In the lab, bulk LaBS3 (Pna21) shows a band gap of 3.18 eV. With HISS, we obtain for LaBS3 (100) (space group P2_1/m) (20.1 Å slab) a calculated band gap Eg of 2.91 eV.

Calculations on NbAgRb2Se4 (100) (space group Fddd) (6.0 Å slab) with SCAN+rVV10 yield a calculated band gap Eg of 0.60 eV.

Calculations on Ni3CoB2 (space group Fmm2) with r²SCAN yield a calculated band gap Eg of 0.00 eV.

Calculations on Ni2Co3O8 (100) (space group C2/m) (13.3 Å slab) with r²SCAN yield a calculated band gap Eg of 0.00 eV.

Calculations on Al2Pd4YCa (11-20) (space group P-6m2) (10.8 Å slab) with HSE06 yield a calculated band gap Eg of 0.00 eV.

Calculations on AlCoNb (100) (space group Pnma) (6.0 Å slab) with HSE06 yield a calculated band gap Eg of 0.00 eV.

When MgNa4Ge2Se6 (C2) is measured, the band gap is 2.53 eV (UV-vis-NIR diffuse reflectance). Calculations on MgNa4Ge2Se6 (space group C2) with HSE06 yield a calculated band gap Eg of 2.91 eV.

Calculations on NbV3Te8 (space group R-3m) with HSE06+D3(BJ) yield a calculated band gap Eg of 0.00 eV.